According to r2SCAN meta-GGA, monoclinic Sc4N2S3 [C2/c] has an average volume per atom of 16.6 Å³ per atom. At the GGA-PBE level, Tl2ZrS3 [P21/m] shows an average volume per atom of 26.9 Å³ per atom. Experimentally, Tl2ZrS3 (P21/m) has a volume of 25.30 Å³/atom (293 K, diffraction). According to r2SCAN meta-GGA, cubic Sc5Ti3Rh2Cd2 [F-43m] (no spin) has an average volume per atom of 20.0 Å³ per atom. At the r2SCAN meta-GGA level, hexagonal SrHgO2 [P6_3/mmc] shows an average volume per atom of 19.8 Å³ per atom. When SrHgO2 (P3221) is measured, the volume is 20.14 Å³/atom (diffraction). At the r2SCAN meta-GGA level, monoclinic Si3B4O12 [Cm] shows an average volume per atom of 23.1 Å³ per atom. According to r²SCAN+U, rhombohedral Ba4Co4O11 [R-3m] has an average volume per atom of 14.1 Å³ per atom. At the GGA-PBE level, tetragonal cesium telluride (Cs2Te) [I4_1/amd] shows an average volume per atom of 85.4 Å³ per atom. According to GGA-PBE, cubic LaRhTe [F-43m] has an average volume per atom of 25.8 Å³ per atom.